Compound & Space group & System & observed & Functional & Remark & Result \\
\hline
Ba$_{2}$Ca$_{2}$SbBiS & I4mm & - & - & DFT-HSE06 & - & atomic volume 35.9 A^3/atom \\
Mg$_{2}$Ni$_{3}$Si & R$\bar{3}$m & $\mathrm{N_{i}}$[0], 24-atom cell & - & DFT-r2SCAN & - & displacement d$_{max}$ of the most displaced host atom 0.373 Å \\
Sr$_{2}$CaWO$_{6}$ & P2$_{1}$/c & $\mathrm{S_{O}}$ (site 1 of 3), 1 in 24 & - & mBEEF & doubtful: it includes the strain energy of another functional's geometry & substitutional energy 3.71 eV \\
Pt3Cu & Cmmm & neutral Pt vacancy (next to 4 Cu and 8 Pt), 32-atom cell, Pt-rich & - & OFR2 & doubtful: it includes the strain energy of another functional's geometry & E$_{form}$ 1.58 eV \\
KAg3ZrSe3S & R3m & - & - & DFT-PBEsol & - & static ε$_{r}$ 7.1 \\
(010) V$_{5}$Cu surface & Cmmm & 18.0 Å film & - & DFT-PBEsol & - & calculated band-gap energy 0.00 eV \\
(100) Ni$_{3}$Al$_{2}$ surface & Fdd2 & 4.2 Å film & - & DFT-HSE06 & - & calculated band-gap energy 0.00 eV \\
FeVO$_{4}$ & I$\bar{4}$m2 & $\mathrm{F_{O}}$, 1 in 16 & - & DFT-PBEsol & doubtful & total spin magnetic moment of the cell 0.306 Bohr magnetons; highest spin moment of any atom 3.451 Bohr magnetons \\
VOF$_{2}$ & Imm2 & - & - & r2SCAN+D3(BJ) & - & net magnetic moment μ 0.25 μ_B/atom \\
Pd$_{5}$Al$_{3}$ & P6$_{3}$/mcm & - & - & DFT-r2SCAN & - & unit-cell edge length a 7.214 Å; unit-cell edge length c 5.226 Å \\
Nb$_{2}$AgF$_{12}$ & P$\bar{1}$ & - & - & HSE06+D3(BJ) & - & calculated band-gap energy 0.00 eV \\
Sc3InN4 & Pmmn & (010) surface, 11.3 Å film & - & PET-OMat-S (machine-learned potential) & - & E$_{surf}$ 0.99 J m⁻² \\
Pd8SbSe2 & C2/m & (110) surface, 7.7 Å film & - & DFT-r2SCAN & - & mean nearest-neighbour distance 2.475 Å; separation of the film's two opposite outermost atomic planes 7.502 Å; shortest interatomic distance 2.418 Å \\
TaNb$_{3}$Ru$_{4}$ & I4/mmm & - & - & DFT-PBEsol & - & enthalpy of formation -0.21 eV/atom \\
Mg2Zn3O5 & Cm & Mn substituting for Zn (site 1 of 2), 1 in 9 & - & optB88-vdW & doubtful: it includes the strain energy of another functional's geometry & substitutional energy 0.30 eV \\
SrLa$_{3}$Al$_{8}$ & Cm & $\mathrm{V_{La}}$[0] (next to 12 Al, 1 La and 3 Sr), 36-atom cell, from the pure elements & - & MS0 & doubtful: it includes the strain energy of another functional's geometry & E$_{form}$ 2.03 eV \\
TiCu$_{2}$Ni$_{3}$ & Imm2 & - & - & DFT-r2SCAN & - & polycrystalline transverse sound velocity 3.216 km s⁻¹; Debye temperature from elastic constants 470.1 K \\
(100) PtCu$_{3}$Zn surface & C2/m & 8.2 Å film & - & vdW-DF-C09 & - & work function Φ 4.02 eV \\
Ti$_{2}$TaAl$_{3}$ & Cmmm & $\mathrm{V_{Al}}$[0] (next to 4 Al, 4 Ta and 4 Ti), 36-atom cell, from the pure elements & - & optPBE-vdW & doubtful: it includes the strain energy of another functional's geometry & E$_{form}$ 2.63 eV \\
spinel Mg$_{2}$VO$_{4}$ & - & $\mathrm{Ag_{V}}$, 1 in 4 & - & DFT-HSE06 & doubtful & total spin magnetic moment of the cell 2 Bohr magnetons \\
michenerite (PdBiTe) & - & - & density = 10 g/cm³ (michenerite), a = 6.646 Å (michenerite) & DFT-r2SCAN & - & volumetric mass density 9.663 g/cm3; mean nearest-neighbour distance 2.777 Å; unit-cell edge length a 6.728 Å; Te–neighbour distance averaged over the 4 closest atoms 2.819 Å \\
NbGe$_{2}$ & P3$_{2}$12 & $\mathrm{Mo_{Nb}}$, 1 in 9 & - & DFT-r2SCAN & - & unit-cell edge length a 4.963 Å; unit-cell edge length c 6.763 Å; average nearest-neighbor distance at the 10-coordinate dopant site 2.773 Å; relative change in volume per atom -0.777 % \\
Ti$_{3}$Mo$_{2}$Al$_{2}$C$_{3}$ & R3m & $\mathrm{V_{Al}}$[0] (next to 6 Al and 6 Ti), 40-atom cell & - & r2SCAN+D3(BJ) & - & N(E) within ~0.4 eV of E$_{F}$ 0.514 states/eV per atom \\
B11 TiAg & P4/nmm & Sb substituting for Ti, 1 in 16 & - & r2SCAN+D3(BJ)-ATM & - & substitutional energy -0.33 eV \\
Cu4O3 & I41/amd & - & ordered moment = 0.46 μB (single crystal, for Cu, single-crystal neutron diffraction) & LDA+U & - & N(E) within ~0.4 eV of E$_{F}$ 0.053 states/eV per atom; spin polarization near the Fermi level -17.07 %; highest spin moment of any atom 0.635 Bohr magnetons \\
(11$\bar{2}$0) FrRuF$_{6}$ surface & R$\bar{3}$m & 4.1 Å film & - & DFT-PBEsol & - & E$_{surf}$ 0.08 J m⁻² \\
SrCu & Pnma & - & - & DFT-r2SCAN & - & unit-cell edge length a 16.52 Å; b 4.370 Å; unit-cell edge length c 6.270 Å \\
MgTeMoO6 & P21212 & sheet, 1 layer & - & EV93 & - & VBM depth below vacuum 7.42 eV \\
Mg3Al13 & Amm2 & - & - & HSE12 & - & N(E) within ~0.4 eV of E$_{F}$ 0.295 states/eV per atom \\
Bi$_{3}$SbO$_{2}$S$_{4}$ & Cm & - & - & WC & - & enthalpy of mixing ΔH$_{mix}$ from the C2/m end members Bi$_{2}$OS$_{2}$ and Sb$_{2}$OS$_{2}$ 9.436 meV atom⁻¹ \\
(100) LaAgOSe surface & P4/nmm & 6.1 Å film & - & HISS & - & calculated band-gap energy 1.67 eV \\
Ba$_{2}$RuO$_{2}$Se$_{2}$ & C2/m & - & - & MACE-MPA-0 (machine-learned potential) & - & incompressibility 46 GPa \\